DFT results

compound	measured	functional	volume [Å³ per atom]
hexagonal HgO	HgO (Imm2): volume = 16.13 Å³/atom (diffraction)	PBE+D3	16.0